Calculations on orthorhombic In₃B₂As₅ [Imm2] (+3% biaxial strain in the (100) plane) with r²SCAN yield a d_max from As to its first coordination shell of 2.247 angstrom and an ε⊥ (normal to the (100) plane) of -1.537 %. With AM05, we obtain for Cr4AlN3 [P63/mmc] (on the lattice of Ti4AlN3) a total magnetic moment per atom of 1.05 μ_B/atom. With rev-vdW-DF2, we obtain for monoclinic LiH₃NCl [P2₁] a hole effective mass (harmonic mean over directions) of 1.767 m₀, a VRH shear modulus G of 7.92 GPa, an isotropic Young's modulus in the Voigt–Reuss–Hill (VRH) scheme of 20.52 GPa, a Poisson's ratio (Hill) of 0.296 and a polycrystalline longitudinal elastic wave velocity vl of 4.401 km/s. With PET-MAD-S 1.6 (machine-learned potential), we obtain for tetragonal Hg₂Be₃S₄Se [I4̄m2] a C44 of 44.08 GPa, a Poisson's ratio (Hill) of 0.291, a polycrystalline longitudinal elastic wave velocity vl of 4.739 km/s, a shear sound speed (polycrystalline) of 2.570 km/s and a θD^el of 319.8 K. Calculations on rhombohedral Ag₂TeI₆ [R3̄] with LDA yield a hole effective mass (harmonic mean over directions) of 0.697 m₀. With PBEsol, we obtain for Sc4ZrAu [P4/mmm] a lowest optical phonon frequency at Γ (imaginary shown as negative) of 56.40 cm-1. With rVV10, we obtain for trigonal TiSn₃SSe₇ [P3m1] a heat of formation of -0.49 eV/atom. With HSE06, we obtain for trigonal ScBiGa₂O₆ [P3̄] a theoretical minimum vertical band gap of 3.743 eV. Calculations on monoclinic Co₂Ni₃Pd₃ [P2/m] (+2% uniaxial strain along [010], other dimensions held) with SevenNet-l3i5 (machine-learned potential) yield an energy relative to the unstrained structure of 4.293 meV per atom and a σ (uniaxial, tension positive) of 5.204 GPa. With SevenNet-l3i5 (machine-learned potential), we obtain for cubic cesium hexafluorostannate (Cs₂SnF₆) [Fm3̄m] a VRH shear modulus G of 4.86 GPa, an isotropic Young's modulus in the Voigt–Reuss–Hill (VRH) scheme of 12.89 GPa, a C11 of 19.00 GPa, a C12 of 9.03 GPa, a C44 of 4.78 GPa and a Poisson's ratio (Hill) of 0.326. Calculations on tetragonal ZnInAlTe₄ [I4̄] with PET-OMAD-S (machine-learned potential) yield a heat of formation of -0.36 eV/atom. Calculations on RuCo2Al3 [P4/mmm] with SevenNet-l3i5 (machine-learned potential) yield a cell volume per atom of 12.4 Å³ per atom. With r²SCAN, we obtain for SnGeSi [P-3m1] an electronic density of states near the Fermi level (within about 0.2 eV) of 0.175 states/eV per atom. With HSE06@PBE, we obtain for a 2D sheet of SnGeS₃ a theoretical minimum vertical band gap of 2.857 eV. Calculations on S [P42/mnm] with r2SCAN+D3(BJ) yield a cell volume per atom of 23.1 Å³ per atom. When S (Fddd) is measured, the volume is 25.76 Å³/atom (298 K, diffraction). Calculations on orthorhombic Gd₃Pb₇ [Cmmm] with MACE-MPA-0 (machine-learned potential) yield a lowest optical phonon frequency at Γ (imaginary shown as negative) of 26.14 cm-1. Calculations on NiAlGe [F-43m] with WC yield an electronic density of states near the Fermi level (within about 0.2 eV) of 0.348 states/eV per atom, a mean magnitude of the group velocity on the Fermi surface of 8.789 10⁵ m/s, a VRH shear modulus G of 58.63 GPa, an isotropic Young's modulus in the Voigt–Reuss–Hill (VRH) scheme of 153.2 GPa, a C11 of 195.8 GPa and a C12 of 100.2 GPa. Calculations on orthorhombic Zr₂Ti₂Ag [Cmmm] with EAM (force field) yield a bulk elastic modulus of 103 GPa. With GFN1-xTB (tight binding), we obtain for tetragonal TiPtS₄ [I4₁md] a cell volume per atom of 18.4 Å³ per atom. Calculations on rhombohedral Ru₃Te₄ [R3̄m] with rev-vdW-DF2 yield a theoretical VBM–CBM gap of 0.00 eV. With WC, we obtain for NbMo [Cmmm] an electronic density of states near the Fermi level (within about 0.2 eV) of 0.630 states/eV per atom and a mean magnitude of the group velocity on the Fermi surface of 7.511 10⁵ m/s. Calculations on monoclinic Pt₃AgAu [Cm] (Cm order) with PET-MAD-S 1.6 (machine-learned potential) yield a heat of formation of -0.02 eV/atom. With r2SCAN+rVV10, we obtain for MoRuCu [I4mm] an electronic density of states near the Fermi level (within about 0.2 eV) of 0.872 states/eV per atom and a mean magnitude of the group velocity on the Fermi surface of 2.604 10⁵ m/s. With MS1, we obtain for monoclinic Pb₃S₂Br₂ [C2/m] a hole effective mass (harmonic mean over directions) of 0.398 m₀.